According to DFT (LDA), L11 NiCu (-2% (0001) biaxial strain) (remark: doubtful) has a density of states within about 0.2 eV of the Fermi energy of 0.774 states/eV per atom.

At the DFT-r2SCAN level, WTaSi$_{2}$ [Pmc2$_{1}$] shows a density ρ of 11.89 g/cm³, a mean distance to the closest neighbouring atom of 2.508 angstrom, a cell length a of 4.094 angstrom, a unit cell dimension b of 4.799 angstrom, a unit-cell edge length c of 5.985 angstrom and a mean Ta-site bond distance (CN = 7) of 2.606 angstrom.

At the PET-MAD-S 1.6 (machine-learned potential) level, Na$_{3}$ScF$_{2}$Cl$_{4}$ [I4/mmm] shows a mean atomic volume of 29.6 Å3/atom.

At the DFT-PBE level, HfTiVN$_{3}$ [C2/m] shows a formation energy of -1.47 eV per atom.

At the DFT-HSE06 level, CuAu-I AlInAs$_{2}$ (+1.6% strain along the [110] axis, no transverse cell relaxation) shows a calculated direct band gap of 1.256 eV.

According to MACE-MPA-0 (machine-learned potential), TiCoAgAl [P4mm] (-1.2% (001) biaxial strain) (remark: without LO-TO splitting) has a maximum zone-center phonon frequency (no LO-TO splitting) of 291 cm⁻¹.

At the GW (G0W0 from PBEsol) level, ScAlO$_{3}$ [Pm-3m] shows a calculated VBM–CBM gap of 3.14 eV.

According to PET-OMat-S (machine-learned potential), MoRu [P-6m2] (pressure: 7.5 GPa) has a lowest zone-center optical phonon frequency (negative if imaginary) of 133.6 cm⁻¹.

At the PET-OMat-S (machine-learned potential) level, ZrW$_{3}$Si$_{4}$ [Pmm2] (remark: doubtful: it relaxed to a cell whose proportions differ from the given one's by over 8%) shows a lowest zone-center optical phonon frequency (negative if imaginary) of 44.60 cm⁻¹.

According to DFT-PBEsol, Sn3Ge3N8 [Pm] (+1.5% biaxial strain in the (001) plane) has a first-shell Sn bond distance (max.) of 2.074 angstrom and a lattice strain Δd/d$_{0}$ of the (001) planes of -1.201 %.

At the DFT-r2SCAN level, Ti$_{2}$Ta$_{3}$Nb$_{3}$C$_{4}$ [P3m1] (-1.5% [0001] uniaxial strain) shows a cell length a of 3.112 angstrom, a unit-cell edge length c of 19.47 angstrom, a density ρ of 9.815 g/cm³, a mean distance to the closest neighbouring atom of 2.174 angstrom, a d$_{min}$(C–first shell) of 2.154 angstrom and a first-shell C bond distance (max.) of 2.191 angstrom.

At the PET-MAD-S 1.6 (machine-learned potential) level, In3GaP4 [Cmmm] (remark: without LO-TO splitting) shows a maximum zone-center phonon frequency (no LO-TO splitting) of 304 cm⁻¹.

According to DFT-PBE, beta-SiC has a mean atomic volume of 10.6 Å3/atom. Measurements on it find a volume of 10.35 Å³/atom (diffraction).

According to DFT-PBEsol, LaTaO$_{4}$ [I-4m2] has a cell length a of 4.020 angstrom, a unit-cell edge length c of 11.89 angstrom, a density ρ of 6.632 g/cm³, a mean distance to the closest neighbouring atom of 2.034 angstrom, a d$_{min}$(O–first shell) of 1.971 angstrom and a first-shell O bond distance (max.) of 2.023 angstrom.

According to DFT-PBEsol, RuIrGeSi [P4mm] (+1% biaxial strain parallel to (001), zero out-of-plane strain) has a density of states within about 0.2 eV of the Fermi energy of 0.519 states/eV per atom, an average v$_{F}$ of 4.564 10⁵ m/s, a total energy per atom referenced to zero strain of 4.319 meV atom⁻¹ and an average in-plane stress (tensile positive) of 5.031 GPa.

According to DFT (LDA), HfZrCl8 [P2] (+2% biaxial strain in the (100) plane, other dimensions held) has a CBM effective mass of 3.57 m_e.

According to DFT (LDA), Mg$_{2}$HfGeO$_{6}$ [R3] (same cell size and shape as Mg$_{2}$TiGeO$_{6}$) has a mean distance to the closest neighbouring atom of 1.912 angstrom and a mean Hf-site bond distance (CN = 6) of 2.053 angstrom.

At the DFT-PBE level, Lu$_{2}$ScIn$_{9}$ [P-3m1] (-0.8% (11-20) biaxial strain) shows a lattice strain Δd/d$_{0}$ of the (11-20) planes of 0.650 %.

At the rVV10 level, Ti2CN [R-3m] shows a calculated VBM–CBM gap of 0.00 eV.

According to DFT-PBEsol, alpha-GeTe [R3m] (+2.4% strain along the [0001] axis, no transverse cell relaxation) has a mean distance to the closest neighbouring atom of 2.827 angstrom, a d$_{min}$(Ge–first shell) of 2.827 angstrom and a first-shell Ge bond distance (max.) of 3.185 angstrom.

At the DFT-r2SCAN level, Sr$_{5}$Re$_{5}$Si$_{6}$ [Cm] (remark: doubtful: it includes the strain energy of another functional's geometry) shows a formation energy of 0.08 eV per atom.

According to revPBE, IrO$_{2}$ [Fm-3m] (same cell size and shape as HfO$_{2}$) has a magnetic moment of 0.00 Bohr magnetons per atom.

At the DFT-PBEsol level, Cr$_{2}$AgTe$_{4}$ [Fd-3m] (+0.5% (001) biaxial strain) shows a magnetic moment of 0.78 Bohr magnetons per atom.

At the DFT-PBE level, CuAu-ordered InGaSb2 [P-4m2] shows a lowest zone-center optical phonon frequency (negative if imaginary) of 42.83 cm⁻¹.

At the DFT-PBE level, AlW [P3m1] shows a density of states within about 0.2 eV of the Fermi energy of 0.648 states/eV per atom.

According to PBE+D3(BJ), Li$_{3}$AgAuH$_{5}$ [Imm2] has a lowest zone-center optical phonon frequency (negative if imaginary) of 31.67 cm⁻¹.

At the DFT-PBEsol level, K$_{3}$TeF [Pm-3m] (+1.2% (001) biaxial strain) shows a hole effective mass m$_{h}$* harmonically averaged over directions of 0.649 m_e, a total energy per atom referenced to zero strain of 1.055 meV atom⁻¹ and an average in-plane stress (tensile positive) of 0.581 GPa.

At the PW91 level, LiAg [Pm-3m] (same cell size and shape as ScAg) (remark: without LO-TO splitting) shows a maximum zone-center phonon frequency (no LO-TO splitting) of 228 cm⁻¹.

At the DFT-PBE level, Co$_{3}$Al$_{4}$ [Cm] shows a calculated VBM–CBM gap of 0.00 eV.

According to DFT-PBEsol, a nanosheet of Sb$_{2}$Se$_{2}$Te (isotropic in-plane strain of +0.75%) has a mean distance to the closest neighbouring atom of 2.899 angstrom, a distance between the outermost atomic planes of 6.875 angstrom, a d$_{min}$(Sb–first shell) of 2.799 angstrom and a first-shell Sb bond distance (max.) of 2.988 angstrom.

According to WC, CdZnSe$_{2}$ [P3m1] (-0.5% (0001) biaxial strain) has a calculated VBM–CBM gap of 0.77 eV. In the lab, unstrained CdZnSe2 (alloy, F-43m) shows a band gap of 2.1 eV (experimental value quoted from Adachi's 2009 compilation).

At the PET-OMAD-S (machine-learned potential) level, InAg$_{7}$O$_{4}$ [C2/m] shows a mean atomic volume of 17.3 Å3/atom.